Simulation summary

| Compound | Space group | Case | experimental value | Method | Volume [Å³ per atom] |
|---|---|---|---|---|---|
| 10H-ZnS | P63mc | - | volume 19.76 Å³/atom (10-layer polytype, diffraction) | PET-OMat-S (machine-learned potential) | 20.2 |
| CoNiAl2 | P4/mmm | +1% biaxial strain in the (001) plane | - | PET-OMat-S (machine-learned potential) | 11.9 |
| Pb₅As₃H | P6₃/mcm | - | - | PET-OMAD-S (machine-learned potential) | 23.8 |
| MoSeS | P3̄m1 | - | - | PBE+D3(BJ) | 18.5 |
| MoW₂ | P3̄m1 | +1.5% (0001) biaxial strain | - | PET-MAD-S 1.6 (machine-learned potential) | 16.2 |
| MoReS3Se | P3m1 | -1% biaxial strain in the (0001) plane | - | PBE+D3(BJ) | 17.3 |
| SnNiCuAg | F4̄3m | - | - | PET-MAD-S 1.6 (machine-learned potential) | 14.9 |
| galena (PbS) | Fm3̄m | uniaxial strain ε = +2.4% along [001] | unstrained PbS (Fm-3m): volume 26.06 Å³/atom (250 K, diffraction) | GGA-PBEsol | 26.2 |
| IrMoGe₂ | P2₁ | - | - | PET-OMAD-S (machine-learned potential) | 14.8 |
| Sn2ZnS2Se | P3m1 | - | - | GGA-PBE | 31.7 |
| Ru₆GeAs | R3̄m | - | - | GGA-PBEsol | 13.8 |
| SiO2 | Fd-3m | - | volume 15.04 Å³/atom (diffraction) | PBEsol+SOC | 17.1 |
| In₃BaNaP₄ | P4̄3m | - | - | MACE-MPA-0+D3(BJ) (machine-learned potential) | 28.9 |
| V₂TiHfO₈ | P2 | - | - | GGA-PBEsol | 11.6 |
| Ba2TiSnO6 | Pmm2 | +2.4% biaxial strain in the (100) plane | - | MACE-MPA-0 (machine-learned potential) | 14.5 |
| Ti₃HfO₈ | P2 | - | - | GFN1-xTB (tight binding) | 9.7 |
| Sn₂CoMn | P6/mmm | - | - | MACE-MPA-0 (machine-learned potential) | 17.9 |
| MgKCsS₂ | P4̄m2 | - | - | r²SCAN | 30.5 |
| WSbBr | P6̄m2 | - | - | rev-vdW-DF2 | 22.2 |
| TaNbCo6 | P4/mmm | - | - | SevenNet-0 (machine-learned potential) | 12.1 |
| PbCdS2 | P4/mmm | - | - | GGA-PBE | 23.9 |
| rock-salt SnAs | Fm-3m | - | - | GGA-PBE | 24.4 |
| MoFeBa₂Se₆ | I4/m | 3 GPa | - | MACE-MPA-0 (machine-learned potential) | 24.6 |
| AlLaO₃ | R3̄ | - | AlLaO3 (Pm-3m): volume 11.08 Å³/atom (diffraction) | RPBE | 13.1 |
| SnGe3 | P-6m2 | -2% biaxial strain in the (0001) plane | - | GGA-PBEsol | 24.9 |
| MoTiZr₂Si₈ | P2 | uniaxial strain ε = +1% along [100] | - | PET-OMat-S (machine-learned potential) | 15.3 |
| LiNaSb₂Se₄ | Pmm2 | - | - | GGA-PBE | 25.5 |
| Ga₅N₂As₃ | C2 | -2% (100) biaxial strain | - | GGA-PBEsol | 16.9 |
| Nb | Im3̄m | - | volume 17.98 Å³/atom (diffraction) | CHGNet 0.3.0 (machine-learned potential) | 18.5 |
| Y₃AlSc₂N₆ | P2/m | - | - | r²SCAN | 12.6 |
| ZnCd₄SeS₄ | Cm | uniaxial strain ε = +1.2% along [010] | - | BLYP | 26.5 |
| InAgAu₂ | Amm2 | - | - | r²SCAN | 18.4 |